Computed values

[LAK] ZrTiNb2N4 (space group Pmm2): calculated band gap = 0.00 eV
[M06-SX] BeMgZn2S4 (space group P-42m): calculated band gap = 4.30 eV
[GAM] Cu3Au-type VPt3: calculated band gap = 0.00 eV
[mBJ] CdIn2Te2Se2 (space group C2): calculated band gap = 1.61 eV
[DFT-HSE06] AlSb (space group P42/mnm), on the lattice of GaSb: calculated band gap = 1.35 eV; vs lab value: unstrained AlSb (F-43m): band gap = 1.63 eV (300 K, bulk)
[DFT-HSE06] MoSi2-type Cr2Al, +2% uniaxial deformation along [100]: calculated band gap = 0.00 eV
[HISS] Nb3Mo2Ru (space group P4/mmm): calculated band gap = 0.00 eV
[DFT-HSE06] CsNaLiF3 (space group I4mm): calculated band gap = 8.52 eV
[DFT-HSE06] W3Mo5 (space group P4/mmm), on the lattice of W3Cr5: calculated band gap = 0.00 eV
[DFT-HSE06] C15 NbCr2 (space group Fd-3m), +1% biaxial strain parallel to (001): calculated band gap = 0.00 eV
[DFT-PBEsol] NbCoSi (space group P4/nmm): calculated band gap = 0.00 eV
[DFT-HSE06] PbZnO2 (space group Pnma), at 8 GPa: calculated band gap = 2.63 eV
[HISS+SOC] niobium arsenide (space group I41md), +2.4% biaxial strain parallel to (100): calculated band gap = 0.00 eV; vs lab value: unstrained NbAs (I41md): band gap = 0 eV (a metal, no gap)
[MN15-L] SnPbGe2 (space group Pmc21): calculated band gap = 0.00 eV
[DFT-HSE06] V2Au (space group C2/m), -0.8% uniaxial deformation along [001]: calculated band gap = 0.00 eV
[DFT-HSE06] calcium indate (space group Fd-3m), (001) in-plane biaxial strain of -3.6%, no out-of-plane cell relaxation: calculated band gap = 3.95 eV; vs lab value: unstrained CaIn2O4 (Pnma): band gap = 3.2 eV (powder, approximate, RuO2-loaded photocatalyst)
[DFT-HSE06] AcCuF6 (space group C2/m), external pressure of 7.5 GPa: calculated band gap = 4.03 eV
[HSE06+D3(BJ)] Mo3S3SeTe2 (space group Cm): calculated band gap = 1.16 eV
[DFT-PBEsol] In2Ga2SbAs3 (space group Cm): calculated band gap = 0.00 eV
[DFT (LDA)] Pb2In2STe4 (space group P-3m1): calculated band gap = 0.00 eV
[DFT-PBEsol] LiBeSb (space group P4/nmm): calculated band gap = 0.00 eV
[r²SCAN+rVV10] MgLaScIn (space group F-43m): calculated band gap = 0.00 eV
[rMS-RPBEl] cubic HfV2 (space group Fd-3m), in the TaV2 lattice: calculated band gap = 0.00 eV; vs lab value: unstrained HfV2 (C15 Laves (MgCu2 type), Fd-3m): band gap = 0 eV (a metal, no gap)
[revM06] RbLi2YCl6 (space group R-3), external pressure of 2 GPa: calculated band gap = 8.46 eV
[GW (G0W0 from r²SCAN)] 2H-tungsten telluride: calculated band gap = 1.15 eV; vs lab value: WTe2 (1T', 6-layer polytype): band gap = 0.06 eV (quantum spin Hall monolayer on bilayer graphene/6H-SiC, ARPES)
[DFT-r2SCAN] Rb2SeBr4 (space group I4/mmm), -1% biaxial strain parallel to (110): calculated band gap = 2.07 eV
[DFT-PBEsol] ordered BeSn0.5Si0.5As2 (space group I-4): calculated band gap = 0.56 eV
[r²SCAN+rVV10] HgSn (space group Pm-3m): calculated band gap = 0.00 eV; vs lab value: HgSn (phase not stated): band gap = 0 eV (a metal, no gap)
[r²SCAN+SOC] TaNb6Au (space group Pm-3): calculated band gap = 0.00 eV
[PBEsol+U] magnesium metavanadate (space group C2/m), -1.6% biaxial strain parallel to (001) (remark: doubtful: this method may have relaxed the cell to another structure than the given one): calculated band gap = 2.87 eV
[SCAN] ordered In0.75Al0.25As0.75Sb0.25 (space group R3m): calculated band gap = 0.00 eV
[SCAN] strontium carbonate (space group R3m), +0.75% uniaxial deformation along [0001]: calculated band gap = 5.05 eV